Simulation summary

Calculations on RaGa2H6 [R3m] with r2SCAN+rVV10 yield an E_f of -0.14 eV atom⁻¹.
Calculations on LiAlI4 (lithium tetraiodoaluminate) [I-4] with DFT (r2SCAN) (remark: doubtful) yield a c of 11.58 angstrom.
Calculations on ZnGa2SiAs3P [Cm] with HISS yield a highest Gamma-point phonon wavenumber of the calculated cell of 471.9 cm-1 and an excess enthalpy over a mechanical mixture of I-42m ZnGa2SiAs4 and I-42m ZnGa2SiP4 of 4.107 meV per atom.
With PBEsol+D3(BJ), we obtain for InGa4PSb4 [I-4] (on the lattice of InAl4PSb4) (remark: doubtful: the gap is so narrow that the bands may be crossed or inverted) a calculated minimum direct band gap of 0.068 eV.
With SOGGA, we obtain for MgNiO2 [P4/mmm] (remark: doubtful) a minimum optical phonon frequency ω_min at the Γ point (imaginary modes negative) of 209.8 cm-1.
With mBEEF, we obtain for CdPb3S3Se [Pmmm] (remark: doubtful: the gap is so narrow that the bands may be inverted) a harmonic mean of the directional hole effective masses of 0.120 m0.
Calculations on Ba2Cu2O3 [C2/m] with MACE-MPA-0+D3(BJ) (machine-learned potential) yield a bulk modulus of 45 GPa.
Calculations on Ti5Ta [P-62m] with EAM (force field) (remark: doubtful: the cell is unstable against strain in DFT) yield a G_VRH of 31.75 GPa, a Young's modulus (Voigt–Reuss–Hill average) of 86.86 GPa, an elastic modulus C11 of 145.4 GPa, an elastic modulus C12 of 103.9 GPa, an elastic modulus C13 of 69.75 GPa and an elastic modulus C33 of 211.1 GPa.
Calculations on Zr2TiSe3H3I3 [Cm] with HSE06+D3 yield an average distance between Zr and its 3 nearest neighbours of 2.119 angstrom and an average distance between Ti and its 3 nearest neighbours of 2.014 angstrom.
Calculations on YInS2 [R3m] with MACE-MPA-0 (machine-learned potential) yield an E_f of -1.40 eV atom⁻¹.
Calculations on In4AlP2Sb3 [R3m] with HISS yield a calculated bandgap energy of 0.39 eV.
When unstrained HfO2 (P21/c) is measured, the volume is 11.53 Å³/atom (diffraction). With PET-MAD-S 1.6 (machine-learned potential), we obtain for orthorhombic-II hafnia (-1.2% (001) biaxial strain) an atomic volume of 9.8 Å3/atom.
With PBEsol+SOC, we obtain for TaVCr4Ga2 [I4/mmm] (remark: doubtful) an average DOS within approximately ±0.2 eV of the Fermi level of 1.069 states/eV per atom, a largest on-site spin moment of 1.572 Bohr magnetons and a largest magnitude of the atomic orbital moment μ_L of 0.027 Bohr magnetons.
With SG4, we obtain for AlGaSe2 [Cm] an electron effective mass of 0.30 m0.
Calculations on Au5Sn [R32] with vdW-DF-cx (remark: without LO-TO splitting) yield a maximum zone-center phonon frequency (no LO-TO splitting) of 157 cm-1.
With DFT (r2SCAN), we obtain for Cd2SnSiAs4 [I-42m] (uniaxially strained by +1.2% along [100]) a c of 12.24 angstrom, a calculated density of 5.326 g cm⁻³, a ⟨d_NN⟩ of 2.480 angstrom, a d_min(As–first shell) of 2.384 angstrom, a longest As bond length in the first coordination shell of 2.671 angstrom and a mean lateral strain ε_lat of -0.428 %.
With DFT (r2SCAN), we obtain for Lu7InO12 [Pm] a minimum optical phonon frequency ω_min at the Γ point (imaginary modes negative) of -50.29 cm-1, a one-third of the trace of the high-frequency dielectric tensor of 4.614 and a polarization-averaged long-wavelength refractive index of 2.148.
Calculations on Li2MgZnAs2 [P-4m2] with DFT (r2SCAN) yield a calculated bandgap energy of 1.27 eV.
Calculations on V3Se [Pm-3n] with PET-OMat-S (machine-learned potential) yield a minimum optical phonon frequency ω_min at the Γ point (imaginary modes negative) of 144.7 cm-1.
Calculations on RbLiS [F-43m] with DFT (r2SCAN) (remark: without LO-TO splitting) yield a maximum zone-center phonon frequency (no LO-TO splitting) of 190 cm-1.
Calculations on Pt2ZrTiS4Se4 [C2/m] with BEEF-vdW yield a calculated bandgap energy of 0.16 eV.
With B3LYP, we obtain for HfSn3SSe7 [P3m1] ((0001) biaxial strain, ε_∥ = +2.4%, ε_⊥ = 0) a calculated minimum direct band gap of 1.893 eV.
Calculations on TiRuNiZn [Pmmm] with PET-OMat-S (machine-learned potential) yield a bulk modulus of 182 GPa.
With DFT-PBEsol, we obtain for HfTaVSi6 [P2] (remark: without LO-TO splitting) a maximum zone-center phonon frequency (no LO-TO splitting) of 418 cm-1.
Calculations on Cd4SSe2Te [R3m] with TM (remark: doubtful: it includes the strain energy of another functional's geometry) yield an E_f of -0.46 eV atom⁻¹.
With DFT (r2SCAN), we obtain for SrCu2SiAs [I4mm] (same cell size and shape as SrPd2SiAs) a ρλ product along [001] of 20.33 10⁻¹⁶ Ω m².
When MgSiN2 (Pna21) is measured, the band gap is 5.6 eV (X-ray emission and absorption). Calculations on chalcopyrite magnesium silicon nitride with rSCAN yield a calculated bandgap energy of 4.09 eV.
Calculations on LuTi2TaO8 [I-4m2] with PET-OMat-S+D3(BJ) (machine-learned potential) yield a bulk modulus of 196 GPa.
Calculations on LiSi2Sb3 [Imm2] with SevenNet-l3i5 (machine-learned potential) yield an atomic volume of 27.8 Å3/atom.
Calculations on Pb2Cd2S3Te [Pm] (+1.5% uniaxial strain along [010]) with DFT-PBEsol yield an elastic strain energy of 0.707 meV per atom and a tension-positive uniaxial stress of 0.513 GPa.
With DFT-PBEsol, we obtain for Hf3NbPd2 [P4mm] a minimum optical phonon frequency ω_min at the Γ point (imaginary modes negative) of 64.09 cm-1.
With DFT-PBEsol, we obtain for MgCdHgTe3 [Imm2] an electron effective mass of 0.06 m0.